DFT results

According to DFT (PBEsol), KTlZn2As2 (P-3m1) (on the lattice of KTlZn2P2) (remark: doubtful: the gap is so narrow that the bands may be inverted) has a hole mass (harmonic mean over directions) of 0.131 m_e.
According to r2SCAN+SOC, MoPd$_7$ (I4/mmm, no. 139) has a calculated band gap of 0.00 eV.
At the MS-PBEl level, LaMn2GeSi (I4mm) (+1% biaxial strain in the (001) plane) shows a volume of 17.8 Å³/atom.
At the CHGNet 0.3.0 (machine-learned potential) level, RuFeO$_3$ (R3c, no. 161) (remark: doubtful: it relaxed to a cell whose proportions differ from the given one's by over 8%) shows a bulk modulus of 150 GPa.
At the DFT (PBEsol) level, WMoPt2 (Cmmm) shows a formation energy of -0.25 eV/atom.
At the DFT (r2SCAN) level, MnRu$_2$Co (I4/mmm, no. 139) (on the lattice of MnFe2Co) shows a density of states within about 0.2 eV of the Fermi level of 0.931 states/eV per atom, a mean Fermi velocity of 4.776 10⁵ m/s, a spin polarisation near the Fermi level of -5.80 % and a largest spin moment on one atom of 1.832 μB.
According to OFR2, Pt$_3$NiS$_8$ (R$\bar{3}$m, no. 166) (remark: doubtful: it includes the strain energy of another functional's geometry) has a formation energy of -0.44 eV/atom.
Experimentally, LaGaO3 (Pnma) has a volume of 11.78 Å³/atom (diffraction). At the mBEEF level, LaGaO$_3$ (Pm$\bar{3}$m, no. 221) shows a volume of 11.6 Å³/atom.
At the hybrid DFT (HSE06) level, MoWCoNi2Si4 (C2) (at 4 GPa) shows a density of states within about 0.4 eV of the Fermi level of 0.283 states/eV per atom.
At the DFT (r2SCAN) level, NiAgPt5 (R3m) shows a formation energy of 0.01 eV/atom.
According to PET-OMat-S (machine-learned potential), SnMnS$_3$ (P2$_1$/m, no. 11) (remark: without LO-TO splitting) has a highest zone-center phonon of 324 cm-1.
According to PBEsol+DMFT, HfNbSnS$_6$ (P312, no. 149) has a largest lasting moment of a d shell in the paramagnet of 0.133 μB, a largest instantaneous moment of a d shell of 1.653 μB and a mass enhancement of the quasiparticles of 1.091.
At the DFT (PBEsol) level, BaAlSiF (P4/nmm, no. 129) shows a calculated band gap of 0.00 eV.
At the MACE-MPA-0 (machine-learned potential) level, Sc$_4$IrCo (P4/mmm, no. 123) shows a lowest optical phonon at the zone centre (negative if imaginary) of 51.93 cm⁻¹.
At the DFT (PBEsol) level, CsAg$_2$P (I4$_1$/amd, no. 141) shows a calculated smallest direct gap of 1.117 eV.
At the DFT (r2SCAN) level, NiPdZn$_{10}$ (Imm2, no. 44) shows a lattice constant a of 8.143 Å, a lattice constant b of 8.517 Å, a lattice constant c of 4.668 Å, a density of 8.401 g/cm³, a mean distance to the nearest neighbour of 2.599 Å and a shortest distance from Zn to its first shell of neighbours of 2.588 Å.
According to PET-OMAD-S (machine-learned potential), HfNb$_2$MoAs$_4$ (Pmm2, no. 25) has a lowest optical phonon at the zone centre (negative if imaginary) of 59.59 cm⁻¹.
At the MACE-MPA-0 (machine-learned potential) level, AcOH (R$\bar{3}$m, no. 166) shows an elastic constant C44 of 24.99 GPa, a Poisson's ratio (Hill average) of 0.300, a longitudinal speed of sound in a polycrystal of 3.568 km/s, a transverse speed of sound in a polycrystal of 1.907 km/s and an elastic Debye temperature of 241.0 K.
When unstrained TiO2 (anatase, I41/amd) is measured, the hole mass is 0.8 m_e (298 K). According to DFT (r2SCAN), brookite TiO$_2$ (+2.25% shear strain between [010] and [001]) has a hole mass (harmonic mean over directions) of 1.520 m_e, an energy relative to the unstrained cell of 1.678 meV/atom and a shear stress of 2.201 GPa.
According to mBEEF, Ca$_2$LiIn$_3$Al$_4$ (P$\bar{4}$m2, no. 115) (remark: doubtful) has a density of states within about 0.2 eV of the Fermi level of 0.220 states/eV per atom.
At the HSE06+D3 level, CF$_4$ (C2/c, no. 15) (at 8 GPa) shows a calculated band gap of 12.97 eV.
According to DFT (PBEsol), Tl$_2$WF$_6$ (P$\bar{3}$m1, no. 164) (on the lattice of Tl2CrF6) has a density of states within about 0.2 eV of the Fermi level of 1.690 states/eV per atom, an elastic constant C11 of 42.12 GPa, an elastic constant C12 of 67.29 GPa, an elastic constant C13 of 37.64 GPa, an elastic constant C33 of 41.99 GPa and an elastic constant C44 of -10.94 GPa.
According to MACE-MPA-0 (machine-learned potential), MoCo$_2$PtSi$_5$ (Cm, no. 8) has a formation energy of -0.35 eV/atom.
At the DFT (PBEsol) level, Ta$_6$InSn (Pm$\bar{3}$, no. 200) shows a density of states within about 0.2 eV of the Fermi level of 1.361 states/eV per atom.